crystal, symmetry, case, functional, remark, calculated band gap [eV], experiment
ordered Mg0.2Zn0.8S0.8Te0.2, #160, -, OFR2, -, 0.51, -
Ni4La2Sb2CN, #12, -, LDA, -, 0.00, -
Al4Ni2CoIr, #107, -, PBEsol, -, 0.00, -
MgSr8Ba2, #12, -, r2SCAN+SOC, -, 0.00, -
(11-20)-oriented AlV2N surface, #194, slab thickness = 5.7 Å, HSEsol, -, 0.00, -
MnCaCl6, #5, -, r2SCAN, -, 1.47, -
Bi3SbTe2, #15, -, HSE06, -, 0.00, -
(010)-oriented double perovskite TiNiLa2O6 surface, -, slab thickness = 8.3 Å, WC, -, 0.61, -
MnBiS2Br, C2/m, -, HSE06, not the ground state, 2.18, -
(010)-oriented lead hafnate surface, #11, slab thickness = 10.3 Å, HSEsol, -, 3.71, "bulk PbHfO3 (perovskite, Pbam): band gap = 3.4 eV (optical measurement)"
(11-20)-oriented SnAuBa surface, #194, slab thickness = 4.7 Å, r2SCAN, -, 0.00, -
AlCoIrMn, #216, -, HSE06, -, 0.00, -